r2SCAN run on K2HI2O6Cl (Pca21) finished: E_f = -1.0 eV atom⁻¹
r2SCAN+rVV10 run on orthorhombic CdCsScTe3 (Cmcm, no. 63) finished: E_f = -1.2 eV atom⁻¹
r2SCAN+rVV10 run on rhombohedral Cs3Se8Zr4 (R-3m, no. 166) finished: E_f = -1.6 eV atom⁻¹
r2SCAN run on tetragonal silver(II) oxide (AgO) (P42/mmc, no. 131), no spin finished: E_f = -0.1 eV atom⁻¹ [measured: AgO (P21/c): formation enthalpy = -12 kJ/mol (at 298 K)]
r2SCAN run on tetragonal Al2InLu (P4/mmm, no. 123) finished: E_f = -0.4 eV atom⁻¹
r2SCAN run on tetragonal As3KNi3OY (P4/mmm, no. 123) finished: E_f = -1.1 eV atom⁻¹
r2SCAN+rVV10 run on SrCaBi (I4/mmm) finished: E_f = -1.0 eV atom⁻¹
r2SCAN run on 3R-AgO2Rh finished: E_f = -0.7 eV atom⁻¹
r2SCAN+rVV10 run on La2Ga2I (P63/mmc) finished: E_f = -1.1 eV atom⁻¹
vdW-DF-cx run on rhombohedral Cl2HLi (R-3m, no. 166) finished: E_f = -1.2 eV atom⁻¹
r2SCAN run on La3AgGeSe7 (P63) finished: E_f = -1.6 eV atom⁻¹
r2SCAN run on K2MgH4 (I4/mmm) finished: E_f = -0.3 eV atom⁻¹
r2SCAN+rVV10 run on tetragonal CdCl2Cs2I2 (I4/mmm, no. 139) finished: E_f = -1.7 eV atom⁻¹
r2SCAN run on tetragonal BeLaPt2Si (I4mm, no. 107) finished: E_f = -1.0 eV atom⁻¹
r2SCAN+rVV10 run on trigonal Br3PSZr3 (P3m1, no. 156) finished: E_f = -1.6 eV atom⁻¹
r2SCAN+rVV10 run on trigonal In7N5 (P3m1, no. 156) finished: E_f = -0.1 eV atom⁻¹
r2SCAN run on hexagonal Ga3HMo2Ti3 (P63/mcm, no. 193) finished: E_f = -0.4 eV atom⁻¹
r2SCAN+rVV10 run on orthorhombic H7K3Pd3 (Pmmm, no. 47) finished: E_f = -0.3 eV atom⁻¹
r2SCAN run on Zr2NbMoC4 (P-6m2) finished: E_f = -0.7 eV atom⁻¹
r2SCAN+rVV10 run on K3PdF5 (P4/mbm) finished: E_f = -2.5 eV atom⁻¹
r2SCAN run on La2NIBr2 (Ima2) finished: E_f = -2.1 eV atom⁻¹
PBEsol run on tetragonal Cd2La3Sr (P4/mmm, no. 123) finished: E_f = -0.2 eV atom⁻¹
r2SCAN run on tetragonal AlGe4Si5 (I-4, no. 82), no spin finished: E_f = 0.1 eV atom⁻¹
r2SCAN run on orthorhombic BLiO4Ti (Pnma, no. 62) finished: E_f = -2.8 eV atom⁻¹